Calculated properties

r2SCAN gives calcium hexafluoroplatinate(IV) in R-3 a shear modulus of elasticity of 14 GPa and a Young's modulus of elasticity of 34 GPa.

r2SCAN predicts that fcc copper has a shear modulus of elasticity of 58 GPa and a Young's modulus of elasticity of 155 GPa. As measured, Cu (Fm-3m) has a shear modulus of 48.3 GPa (293 K, 99.9% purity) and a Young's modulus of 129.8 GPa (fcc).

r2SCAN predicts that NaLaPdO₃ in C2/m has a shear modulus of elasticity of 38 GPa and a Young's modulus of elasticity of 100 GPa.

r2SCAN+U gives LaFeTeO₆ in P-31c a shear modulus of elasticity of 56 GPa and a Young's modulus of elasticity of 148 GPa.

r2SCAN gives Mn2Co3Ga in Cmmm a shear modulus of elasticity of 108 GPa and a Young's modulus of elasticity of 271 GPa.

r2SCAN gives AgAu₅Al in P4/mmm a shear modulus of elasticity of 23 GPa and a Young's modulus of elasticity of 66 GPa.

r2SCAN predicts that MnFe6Co5 in Cmmm has a shear modulus of elasticity of 100 GPa and a Young's modulus of elasticity of 254 GPa.

PBEsol predicts that Ti₂NbSi in Cmcm has a shear modulus of elasticity of 72 GPa and a Young's modulus of elasticity of 189 GPa.

r2SCAN gives tetragonal pentamolybdenum trisilicide a shear modulus of elasticity of 131 GPa and a Young's modulus of elasticity of 336 GPa. In the lab, it shows a shear modulus of 126 GPa (single crystal, average of single-crystal elastic constants) and a Young's modulus of 323 GPa.

r2SCAN predicts that parkerite-type Ni₃Bi₂S₂ has a shear modulus of elasticity of 20 GPa and a Young's modulus of elasticity of 54 GPa.

r2SCAN gives Ta₄W₂Mo₃ in P-3m1 a shear modulus of elasticity of 91 GPa and a Young's modulus of elasticity of 245 GPa.

r2SCAN+rVV10 predicts that La₅Sb₄S in R-3m has a shear modulus of elasticity of 35 GPa and a Young's modulus of elasticity of 88 GPa.

PBEsol gives Ti5SiSb2 in I4/mcm a shear modulus of elasticity of 75 GPa and a Young's modulus of elasticity of 189 GPa.

r2SCAN+rVV10 gives K2NiF4-type Rb₂MgF₄ a shear modulus of elasticity of 23 GPa and a Young's modulus of elasticity of 60 GPa.

r2SCAN gives FeSi31B16P16 in C2 a shear modulus of elasticity of 103 GPa and a Young's modulus of elasticity of 242 GPa.

r2SCAN gives TaW₄N₆ in P6₃/mcm a shear modulus of elasticity of 222 GPa and a Young's modulus of elasticity of 547 GPa.